Computed values

D022 hafnium trialuminide | GGA-PBE | volume per atom 17.3 A^3/atom
VAl in P-6m2, (0001)-plane biaxial strain: +4.5% | revPBE | volume per atom 15.9 A^3/atom
Pt5NiGe2Si2 in Cm, (001)-plane biaxial strain: -1% | SevenNet-l3i5 (machine-learned potential) | strain energy 1.825 meV per atom | average in-plane stress (σxx + σyy)/2 (tensile > 0) -1.938 GPa
PbZn2SSe2 in P-3m1 | revPBE | volume per atom 22.1 A^3/atom
NiAs-type MoN in P63/mmc, -2% uniaxial strain along [1-100] | RPBE (remark: doubtful: the k-mesh, or the interpolation on it, may be too coarse) | electronic DOS in a window of about ±0.2 eV centered on the Fermi energy 0.480 states/eV per atom | average electron speed at the Fermi level 6.829 10⁵ m/s
CoMgTi4O8 in F-43m | WC | magnetization M 0.00 μB/atom
β-Si3N4 in P63/m, +1.5% biaxial strain in the (11-20) plane | GGA-PBEsol | electron band mass 0.50 mₑ; vs measured: Si3N4 (amorphous): electron mass = 0.5 m_e (film, approximate value)
LiPtCd2 in Fm-3m | GGA-PBEsol | volume per atom 16.7 A^3/atom
Pt4Ni4GeSi7 in Pm, (001)-plane biaxial strain: -3.6% | GGA-PBEsol | volume per atom 13.1 A^3/atom
bismuth arsenide in R3m, in the SbAs lattice | GGA-PBEsol | electronic DOS in a window of about ±0.2 eV centered on the Fermi energy 0.073 states/eV per atom
WRe2S3Se3, sheet | r²SCAN (remark: doubtful) | electron affinity 4.30 eV
In2Ga2AlP5 in R3m, pressurized to 1 GPa | SCAN | hole effective mass (harmonic mean over directions) 0.252 mₑ
MoSO6 in Pmn21 | rev-vdW-DF2 | volume per atom 13.7 A^3/atom; vs measured: MoSO6 (C2/c): volume = 14.08 Å³/atom (153 K, diffraction)
Cd4Te3Se in P-43m | LDA | lowest optical phonon frequency at Γ (imaginary shown as negative) 36.48 cm⁻¹
CoAg2Cu in Pmm2, pressurized to 9 GPa | GGA-PBE | magnetization M 0.39 μB/atom
Pt7Au in Fm-3m | GGA-PBEsol | electronic DOS in a window of about ±0.2 eV centered on the Fermi energy 1.506 states/eV per atom | polycrystalline shear modulus in the Voigt-Reuss-Hill approximation 65.04 GPa | modulus of elasticity (Hill average) 180.7 GPa | elastic modulus C11 327.4 GPa | elastic modulus C12 244.8 GPa | elastic modulus C44 88.20 GPa
cubic double perovskite Sr2ZnMoO6, (110)-plane biaxial strain: +0.75% | PBE0@PBE | calculated min. direct gap 4.860 eV
GeAs2S2Te2 in R3m, at 1.5 GPa | rVV10 (remark: doubtful) | calculated electronic band gap 0.00 eV
Lu2GaAlO6 in R3 | MACE-MPA-0 (machine-learned potential) | volume per atom 11.0 A^3/atom
Ba2BiIrO6 in Fm-3m | GGA-PBE | calculated electronic band gap 0.00 eV
CdZnTe2 in P-4m2, -1.6% uniaxial strain along [001] | Stillinger-Weber (force field) | strain energy 1.092 meV per atom | uniaxial stress (+ tensile, − compressive) -0.697 GPa
AlGa3O6 in R3, +3% (0001) biaxial strain, out-of-plane dimension fixed | GGA-PBE | calculated min. direct gap 2.472 eV; vs measured: Al0.5Ga1.5O3 (alloy, monoclinic beta, C2/m): band gap = 5.15 eV (film, XPS energy loss onset)
Pb2SSe in P3m1 | TPSS | hole effective mass (harmonic mean over directions) 0.291 mₑ
barium antimonate in P-31m, (0001)-plane biaxial strain: +1.2% | r²SCAN | strain energy 3.792 meV per atom | average in-plane stress (σxx + σyy)/2 (tensile > 0) 3.159 GPa
CrSeTe in P3m1, shear strain of +0.75% between the [0001] and [11-20] directions | GGA-PBEsol | magnetization M 0.78 μB/atom
pyrochlore cadmium pyroantimonate, in the Cd2Os2O7 lattice | r²SCAN | calculated electronic band gap 1.38 eV
Cd6TeS3Se2 in Cm, +1% (001) biaxial strain, out-of-plane dimension fixed | r²SCAN | electron band mass 0.12 mₑ
Cs2HgTe in Fm-3m | PBE+D3(BJ) (remark: without LO-TO splitting) | highest Γ-point phonon frequency 73 cm⁻¹
scandium tantalate in Cmc21 | GGA-PBEsol | formation energy from the elements -3.15 eV atom⁻¹
B2 PdIn | r²SCAN | K0 133 GPa
AlGe2TaO6 in Fm-3m, pressurized to 5 GPa | GGA-PBEsol | volume per atom 10.9 A^3/atom
CsPbBr2Cl in P4/mmm, (110)-plane biaxial strain: -1% | PET-MAD-S 1.6 (machine-learned potential) | strain energy 0.882 meV per atom | average in-plane stress (σxx + σyy)/2 (tensile > 0) -0.357 GPa